DFT results

* klockmannite CuSe: PET-OMAD-S (machine-learned potential) volume 19.4 Å^3/atom; vs experiment: volume 19.31 Å³/atom (diffraction)
* Al2NP (R3m), +1.5% biaxial strain in the (0001) plane: PBEsol energy relative to the unstrained structure 3.864 meV/atom, average in-plane stress (σxx + σyy)/2 (tensile > 0) 2.903 GPa
* VOCl, sheet: vdW-DF-C09 calculated energy gap 0.00 eV
* SnHfS4 (P-3m1): r2SCAN+rVV10 electron band mass 0.46 m_0
* YHf2Zr (P-6m2, hexagonal), under 0.5 GPa: PBEsol DOS within ~0.2 eV of EF 0.912 states/eV per atom, mean Fermi speed 2.678 10⁵ m/s
* BaGd2S4 (Pnma, orthorhombic): PBE+U volume 26.6 Å^3/atom
* SiTe3S (Cm, monoclinic): LDA DOS within ~0.2 eV of EF 0.307 states/eV per atom
* TaTiSi2 (Cmmm), -0.8% biaxial strain in the (010) plane: PET-OMAD-S (machine-learned potential) energy relative to the unstrained structure 2.178 meV/atom, average in-plane stress (σxx + σyy)/2 (tensile > 0) -2.973 GPa
* ordered W0.5Mo0.5Se2, sheet, in-plane εxx = εyy = +1%: HSE03 calculated Eg (direct) 1.692 eV
* MoS2, sheet, -2.4% biaxial strain in its plane: HSE06@PBE E_vac − E_VBM 5.97 eV
* CdZnSSe (Pmm2, orthorhombic), uniaxial strain ∥ [001]: +1.6%: PBE (remark: doubtful) ⟨ε∞⟩ 7.005, zero-frequency electronic refractive index (directional average) 2.647
* cubic perovskite SrTiO3, under biaxial strain of +3% in the (001) plane, other dimensions fixed: PBEsol average nearest-neighbor distance ⟨dNN⟩ 2.141 Å, minimum distance from Sr to its nearest neighbors 2.796 Å, first-shell Sr bond distance (max.) 2.837 Å
* PtNi3 (Pmmm, orthorhombic), under uniaxial strain of +2.4% in the [010] direction, other dimensions fixed: LDA magnetic moment 0.54 Bohr magnetons per atom; vs experiment: unstrained Ni0.75Pt0.25 (alloy): saturation moment per atom 0.44 μB
* Sr2PbMnO6 (P-3m1, trigonal): PBE0 (remark: not the ground state) calculated energy gap 3.27 eV
* CoCu3 (Cmmm, orthorhombic), uniaxial strain ∥ [100]: +1%: BLYP magnetic moment 0.33 Bohr magnetons per atom
* CoCl2, sheet: PBEsol (remark: doubtful: the cells may be in different spin or electronic states, so their differences needn't come from the stated change) average nearest-neighbor distance ⟨dNN⟩ 2.381 Å, thickness between the outermost atoms 2.692 Å, a-axis length 3.403 Å, Co-site bond length averaged over the 6 nearest neighbours 2.381 Å
* Sb2FeAlO6 (C2/m): WC (remark: doubtful) largest single-site spin moment (m_max) 2.254 μB
* Ba2SrZr3O9 (P4/mmm, tetragonal): rigid-ion Morse (force field) modulus of rigidity (Hill average) 102.5 GPa, Young's modulus E in the Hill approximation 258.5 GPa, elastic tensor component C11 383.1 GPa, elastic tensor component C12 80.09 GPa, elastic tensor component C13 79.12 GPa, elastic tensor component C33 383.6 GPa
* Pb2ZrTiO6 (Pmm2), -2.25% biaxial strain in the (001) plane: PBEsol a-axis length 3.917 Å, b-axis length 7.755 Å, c 4.483 Å, density ρ 7.918 g/cm³, average nearest-neighbor distance ⟨dNN⟩ 2.020 Å, minimum distance from O to its nearest neighbors 1.752 Å
* YScAl2N4 (P2/m): LDA (remark: doubtful) electron band mass 0.33 m_0
* rocksalt InSe (Fm-3m, cubic): PET-MAD-S 1.6 (machine-learned potential) longitudinal wave velocity of the polycrystalline aggregate 3.570 km/s, S-wave velocity of the polycrystalline material 1.857 km/s, elastic-constant Debye temperature TD 210.8 K; vs experiment: InSe (hexagonal): Debye temperature 190 K
* TaP (P-6m2, hexagonal), under biaxial strain of +2.4% in the (0001) plane, other dimensions fixed: LDA DOS within ~0.2 eV of EF 0.176 states/eV per atom, mean Fermi speed 3.832 10⁵ m/s, energy relative to the unstrained structure 23.56 meV/atom, average in-plane stress (σxx + σyy)/2 (tensile > 0) 9.825 GPa
* NaInClI (R3m, rhombohedral), under 2 GPa: PBE static k value 13.0
* CdCl2 (R-3m, rhombohedral), +1% equibiaxial strain in (0001): PBE+D3(BJ) calculated Eg (direct) 3.549 eV; vs experiment: unstrained CdCl2 (R-3m): band gap 6.4 eV (single crystal, near-normal-incidence reflectance)